Computed values

We ran PET-OMat-S (machine-learned potential) on hexagonal Sr$_{3}$PtIn$_{3}$Sn$_{2}$ in P$\bar{6}$2m, hexagonal (uniaxially strained by -1% along [0001]) and found that its mean atomic volume is 29 Å³/atom.

When monoclinic C$_{6}$Cl$_{2}$Sb$_{2}$S$_{4}$ in P2$_{1}$/c, monoclinic is calculated with rVV10, the mean atomic volume is 23 Å³/atom.

We ran MACE-MPA-0 (machine-learned potential) on tetragonal MoFe$_{2}$Pt$_{3}$ in P4/mmm, tetragonal and found that its mean atomic volume is 15 Å³/atom.

When AuCuHgSnTe₄ in I-4 is calculated with SevenNet-0 (machine-learned potential), the mean atomic volume is 33 Å³/atom.

We ran rVV10 on Mn3Al2Ge in Cmmm and found that its mean atomic volume is 13 Å³/atom.

We ran PBEsol on tetragonal Y$_{2}$Cu$_{2}$In in P4/mbm, tetragonal (uniaxially strained by +0.8% along [110]) and found that its mean atomic volume is 20 Å³/atom.

We ran HSE06+D3 on monoclinic C$_{10}$H$_{8}$N$_{2}$ in P2$_{1}$/c, monoclinic (under an applied pressure of 4.5 GPa) and found that its mean atomic volume is 8 Å³/atom. When C10H8N2 (P21/c) at ambient pressure is measured, the volume is 10.67 Å³/atom (100 K, diffraction).

When tetragonal ruthenium sesquisilicide is calculated with PET-OMat-S (machine-learned potential), the mean atomic volume is 14 Å³/atom. In the lab, Ru2Si3 (P-4c2) shows a volume of 13.47 Å³/atom (diffraction).

When WO3 in Pbcn (-1% biaxial strain in the (001) plane) is calculated with r²SCAN, the mean atomic volume is 13 Å³/atom. Experimentally, unstrained WO3 (P21/c) has a volume of 13.22 Å³/atom (diffraction).

When orthorhombic SrSn$_{2}$Se$_{3}$ in Immm, orthorhombic (uniaxially strained by -2.4% along [010]) is calculated with PET-OMAD-S (machine-learned potential), the mean atomic volume is 27 Å³/atom.

We ran r²SCAN on tetragonal ordered Ge$_{0.5}$Sn$_{0.5}$Te in P4/mmm, tetragonal and found that its mean atomic volume is 30 Å³/atom.

We ran r²SCAN on monoclinic Mg$_{2}$Zn$_{5}$S$_{5}$Se$_{2}$ in Cm, monoclinic and found that its mean atomic volume is 21 Å³/atom.

We ran r²SCAN on orthorhombic VCo$_{2}$ in Immm, orthorhombic (remark: doubtful) and found that its mean atomic volume is 11 Å³/atom.

When tetragonal magnesium indium sulfide in I422, tetragonal (under an applied pressure of 4 GPa) is calculated with TM, the mean atomic volume is 21 Å³/atom. Experimentally, MgIn2S4 (Fd-3m) at ambient pressure has a volume of 21.80 Å³/atom (diffraction).

When Al2PAs in R-3m is calculated with r²SCAN, the mean atomic volume is 22 Å³/atom.

When Rb2MoOCl5 in I4mm (-1% biaxial strain in the (110) plane) is calculated with PBEsol, the mean atomic volume is 26 Å³/atom.